DFT results

| compound | symmetry | case | functional | remark | result | experimental value |
|---|---|---|---|---|---|---|
| rhombohedral ordered Sn0.5Ge0.5S0.5Se0.5 | R3m | - | SCAN | - | ΔH_f -0.3 eV atom⁻¹ | - |
| WSSe | - | sheet | PBEsol | - | directionally averaged hole effective mass (harmonic mean) 0.426 m0 | - |
| cubic intermetallic ErYInCd | F-43m | - | PET-OMat-S (machine-learned potential) | - | min. optical phonon freq. at Γ (imag. as negative) 96.60 cm-1 | - |
| tetragonal Sr8VPt3O16 (strontium vanadium platinum oxide) | I-4 | - | PBE+U | - | highest spin magnetic moment among all atomic sites 0.990 Bohr magnetons | - |
| ordered SnS1.5Se0.5 | - | sheet | PBE | - | calculated smallest valence-to-conduction band gap at the same k-point 1.180 eV | - |
| trigonal LaScO3 (lanthanum scandium oxide) | P3m1 | - | PBE | - | calculated energy band gap 3.6 eV | LaScO3 (Pnma): band gap = 6.0 eV (onset of optical conductivity) |
| monoclinic LuNbO4 (lutetium niobium oxide) | P21 | - | MACE-MPA-0 (machine-learned potential) | - | ΔH_f -3.2 eV atom⁻¹ | - |
| rhombohedral TiFeO3 (titanium iron oxide) | R3c | - | PBE | doubtful | density of states within about 0.2 eV of the Fermi energy 0.430 states/eV per atom; spin polarisation in the vicinity of the Fermi level -100 % | - |
| Sc2InN3 | P-3m1 | +1.2% shear strain between [0001] and [1-100] | PBEsol | - | directionally averaged hole effective mass (harmonic mean) 0.405 m0 | - |
| rock-salt SrO | - | - | HSE06 | - | calculated smallest valence-to-conduction band gap at the same k-point 4.880 eV | smallest direct gap = 5.79 eV (at X, at an unstated temperature, by optical measurements, on a single crystal) |
| ordered MoS0.5Se1.5 | - | sheet | HSE06@PBE | doubtful | electron affinity (EA) 3.2 eV | - |
| cubic intermetallic Li3Ga | Fm-3m | fixed Li3Ag cell | PBE | - | min. optical phonon freq. at Γ (imag. as negative) 186.1 cm-1 | - |